Simulation summary

Sr₂CaBr₆ (space group No. 62) by DD-r2SCANH with spin-orbit coupling => minimum direct energy gap less the fundamental gap with the dielectric-dependent hybrid DD-r²SCANH 0.00 eV
Dy₃Re₂B₁₀ (space group No. 10) by PBE => heat of formation -0.53 eV/atom
Zr₈H₉ (space group No. 216) by PBEsol => crystal density 5.85 g cm⁻³, DOS at E_F 0.69 per eV per atom
BaCoF4 (space group I41/a) by PBE+U => net magnetization 0.00 μB/atom
TlCaI3 (space group Pnma) by r2SCAN+rVV10 => theoretical band gap 3.69 eV
H6Si2O (space group I41md) by PBE => heat of formation -0.41 eV/atom
PbO (space group No. 31) by rev-vdW-DF2 => V/N 19.3 Å3/atom [measured: PbO (P4/nmm): volume 19.68 Å³/atom (77 K, diffraction)]
Ni₄PdO₅ (space group No. 87) by r2SCAN+U => crystal density 7.24 g cm⁻³, signed distance to the hull of all other phases (positive above) 126 meV per atom
Fe3Co3Si2 (space group R3m) by r²SCAN => V/N 10.8 Å3/atom
CuHg2InTe4 (space group I-42m) by r2SCAN+rVV10 => crystal density 7.03 g cm⁻³, crystal binding energy relative to isolated atoms 2.53 eV/atom, DOS at E_F 0.002 per eV per atom
VP₂ (space group No. 12) by r²SCAN => net magnetization 0.00 μB/atom
LiUO₃ (space group No. 63) by r²SCAN => maximum local moment m_max 0.90 μB, volume magnetization μ_0M 0.00 T, energy change from FM to the most stable non-FM ordering -3 meV per magnetic atom
K₃WN₃ (space group No. 12) by r²SCAN => net magnetization 0.00 μB/atom
Mn2SbAs (space group Pnma) by r²SCAN => theoretical band gap 0.00 eV
ZrCu₂Zn₃P₄ (space group No. 10) by HSE06 => theoretical band gap 0.00 eV
Li₂B₂S₅ (space group No. 63) by PBE => heat of formation -0.72 eV/atom